Crystal, Space group, Case, measured, Functional, Remark, Result
Tc₃W₂, P4₂/mnm, -, -, DFT-r2SCAN, -, net moment 0.0 μB per atom
arsenopyrite-type FeSbS, -, -, -, r2SCAN+rVV10, -, energy of formation -0.3 eV per atom
Mg13Cu15Be5, Cm, (001) surface, -, DFT-r2SCAN, -, surface energy 1.0 J/m²
AgBi4ReO10, P-1, "(-111) surface, slab: large", -, the study of adsorption in HSE06 (starting from r2SCAN's structures), -, adsorption energy of CO by HSE06 -0.43 eV
GaS, R3m, -, GaS (P63/mmc): bulk modulus = 37 GPa, DFT-r2SCAN, -, bulk modulus 25 GPa
PdS2, Pbca, -, -, HSE06 with spin-orbit coupling, -, excess of the least direct gap over the band gap by HSE06 with spin-orbit coupling 0.58 eV; narrowing of HSE06's band gap by spin-orbit coupling 0.00 eV
AlGaO₃, R3̄, -, -, DFT-HSE06, -, net moment 0.0 μB per atom
NdInO3, Pnma, -, -, DFT-r2SCAN, 4f moments left out, net moment 0.0 μB per atom
Be₄BPS₄, R3m, -, -, HISS, -, theoretical band gap by HISS 3.85 eV; theoretical excess of the least direct gap over the band gap by HISS 1.06 eV
Zr₂AsN₂, C2/c, -, -, DFT-r2SCAN, -, net moment 0.0 μB per atom
β-SiC(111), -, -, SiC (phase not stated): mean surface energy = 2.8 J/m² (ceramic), r2SCAN+rVV10, may be polar, surface energy 4.5 J/m²
Ti₂Hg₄Te₃S, P3m1, spin-paired calculation, -, DFT-r2SCAN, -, theoretical band gap 0.0 eV
TiW3, Immm, -, -, DFT-r2SCAN, -, density 15.74 g/cm³; energy above competing phases 23 meV/atom; cohesive energy 7.21 eV/atom; states at Fermi level 0.74 per eV per atom
BeGeP₂, I4̄2d, -, -, DFT-r2SCAN, -, energy of formation -0.3 eV per atom
corundum-type Ta₂Mg₄O₉(0001), -, -, -, "G₀W₀@r2SCAN, with the vacuum from r2SCAN", -, ionisation energy by G0W0 at the most stable face 7.14 eV; electron affinity by G0W0 at the most stable face 0.18 eV
Fe₂Zr₂GeSi(001), Pmma, -, -, DFT-r2SCAN, -, work function 2.9 eV
Zr₃Sr₂Ba₂O₈Se₂, I4/mmm, -, -, DFT-HSE06, -, theoretical band gap 2.8 eV
GaPt₂Pa, Pnma, spin-paired calculation, -, DFT-r2SCAN, -, energy of formation -0.9 eV per atom
NiN₂O₆, I4₁/a, -, NiN2O6 (Pa-3): volume = 10.85 Å³/atom (diffraction), r2SCAN+U, -, volume 14 Å³ per atom
Bi₃SbS₆(103̄), P2₁/m, -, -, r2SCAN+rVV10, -, surface energy 0.3 J/m²
KTb3Ni8As8, P4/mmm, -, -, DFT-r2SCAN, -, energy of formation -0.7 eV per atom
Cu₂Ge₃Te₂I₄, P3̄m1, -, -, HSE06 with spin-orbit coupling, -, theoretical band gap 1.0 eV
W₄In₆Se₁₇, P312, -, -, DFT-r2SCAN, -, volume 25 Å³ per atom
Ti₅C₄N(010), Cmcm, -, -, "BEEF-vdW, on RPBE's structures", -, adsorption energy of H by BEEF-vdW -0.09 eV
Ti₂Si₂O₇(110), C2/m, -, -, DFT-r2SCAN, -, surface energy 0.8 J/m²
Cu₇La₁₀O₂₂(010), Cmmm, -, -, r2SCAN+U+rVV10, -, surface energy 0.6 J/m²
Ba₈O₉, P4/mbm, -, -, DFT-r2SCAN, -, volume 21 Å³ per atom
Al₄Ga₇AgTi₄(100), P4̄2m, -, -, DFT-r2SCAN, -, surface energy 1.6 J/m²
Cr₇Al₈Se₂₀, R3m, -, -, r2SCAN+rVV10, -, energy of formation -0.9 eV per atom
CoBa₃O₅, I4/mcm, -, -, r2SCAN+U, -, density 5.92 g/cm³; energy above competing phases -12 meV/atom
PbCa₁₄Ge₁₇O₄₈, P1, -, -, DFT-r2SCAN, -, energy of formation -2.4 eV per atom
Bi2GeO5, Cmc21, (310) surface, -, DFT-r2SCAN, -, ionization potential 6.4 eV